{"compound": "rhombohedral AuClCs2", "space_group": "R-3m, rhombohedral", "method": "vdW-DF2", "mean atomic volume [Å³/atom]": 48.0}
{"compound": "CaSc2PdPt", "space_group": "Cmcm", "method": "DFT-r2SCAN", "heat of formation [eV per atom]": -0.88}
{"compound": "Ti2Se", "space_group": "P63/mmc", "method": "RPA@r2SCAN", "heat of formation [eV per atom]": -0.82}
{"compound": "Sr2AuP", "space_group": "R-3m", "method": "rMS-RPBEl", "theoretical energy gap [eV]": 0.63}
{"compound": "rhombohedral ordered Mg0.2Hg0.2Zn0.6Te", "space_group": "R3m, rhombohedral", "method": "DFT-r2SCAN", "theoretical energy gap [eV]": 0.92}
{"compound": "orthorhombic As2GeMg", "space_group": "Pna2_1, orthorhombic", "method": "r2SCAN+rVV10", "mean atomic volume [Å³/atom]": 24.5}
{"compound": "trigonal InLuMg2Y2", "space_group": "P-3m1, trigonal", "system": "+0.75% isotropic strain within the (0001) plane", "method": "DFT-PBEsol", "electronic DOS in a window of about ±0.2 eV centered on the Fermi energy [states/eV per atom]": 0.836, "ΔE vs. the undeformed cell [meV/atom]": 1.252, "mean in-plane stress σ_∥ (positive = tensile) [GPa]": 1.016}
{"compound": "wurtzite-derived Mg2N3Sb", "method": "DFT-PBEsol", "mean atomic volume [Å³/atom]": 13.6}
{"compound": "hexagonal MoRu3", "space_group": "P6_3/mmc, hexagonal", "method": "DFT (LDA)", "mean atomic volume [Å³/atom]": 13.5}
{"compound": "In5Al2As4P3", "space_group": "R3m", "system": "+4.5% shear strain between [1-100] and [0001]", "method": "DFT-r2SCAN", "theoretical energy gap [eV]": 0.72}
{"compound": "InSb3Se3Te3", "space_group": "Pm", "method": "DFT-HSE06", "theoretical lowest direct band-gap energy E_dir [eV]": 0.989}
{"compound": "tetragonal CGe2Sn3", "space_group": "I-4m2, tetragonal", "system": "under uniaxial strain of +1% in the [001] direction", "method": "HSE12s", "theoretical energy gap [eV]": 0.00}
{"compound": "LaY3Ni4", "space_group": "Cm", "method": "MACE-MPA-0 (machine-learned potential)", "heat of formation [eV per atom]": -0.40}
{"compound": "cubic BiK2Na", "space_group": "F-43m, cubic", "system": "keeping the K2NaSb lattice", "method": "r2SCAN+D3(BJ)", "theoretical energy gap [eV]": 0.84}
{"compound": "AuCuCoSn", "space_group": "P3m1", "system": "at 10 GPa", "method": "DFT-r2SCAN", "resistivity–mean free path product in the basal plane [10⁻¹⁶ Ω m²]": 11.94, "ρλ along the c-axis [10⁻¹⁶ Ω m²]": 18.10}
{"compound": "cubic F6RbTa", "space_group": "Fm-3m, cubic", "system": "under uniaxial strain of -1% in the [001] direction", "method": "WC", "theoretical lowest direct band-gap energy E_dir [eV]": 6.582}
{"compound": "cubic AuGaTi", "space_group": "F-43m, cubic", "system": "keeping the HfAuGa lattice", "method": "DFT-r2SCAN", "remark": "without LO-TO splitting", "highest optical phonon frequency at Γ [1/cm]": 190}
{"compound": "tetragonal Pd2ZnZr", "space_group": "I4/mmm, tetragonal", "method": "DFT-HSE06", "theoretical energy gap [eV]": 0.00}
{"compound": "monoclinic ordered Sn0.5Ge0.5Se0.5Te0.5", "space_group": "P2_1/m, monoclinic", "system": "under uniaxial strain of -1% in the [010] direction", "method": "DFT (LDA)", "lowest zone-center optical phonon frequency (negative if imaginary) [1/cm]": 31.02}
{"compound": "monoclinic ordered Ge0.5Sn0.5S1.5Se0.5", "space_group": "Pm, monoclinic", "method": "MS0", "remark": "doubtful", "electron effective mass [m_0]": 0.54}
{"compound": "monoclinic Ca2O3Zn", "space_group": "Cc, monoclinic", "method": "evGW0@r2SCAN", "theoretical lowest direct band-gap energy E_dir [eV]": 4.791}
{"compound": "cubic CuO", "space_group": "F-43m, cubic", "system": "under uniaxial strain of -2.4% in the [110] direction", "measured": "unstrained CuO (C2/c): volume = 10.11 Å³/atom (diffraction)", "method": "HISS", "remark": "doubtful: the cells may differ in a second way, such as a distortion that only some of them made, so their differences needn't come from the stated change", "mean atomic volume [Å³/atom]": 11.7}
{"compound": "monoclinic ordered Cu2ZnSi0.5Ge0.5S4", "space_group": "Pm, monoclinic", "system": "keeping the Cu4Cd2SiGeS8 lattice", "method": "DFT-HSE06", "remark": "without LO-TO splitting", "highest optical phonon frequency at Γ [1/cm]": 493}
{"compound": "monoclinic AgCu3Ir", "space_group": "Cm, monoclinic", "method": "PET-OMAD-S (machine-learned potential)", "G_VRH [GPa]": 66.98, "modulus of elasticity (Hill average) [GPa]": 178.1, "ν_H": 0.330, "polycrystalline longitudinal sound velocity [km/s]": 4.610, "transverse sound velocity v_t of the polycrystalline aggregate [km/s]": 2.324, "θ_D^el [K]": 328.8}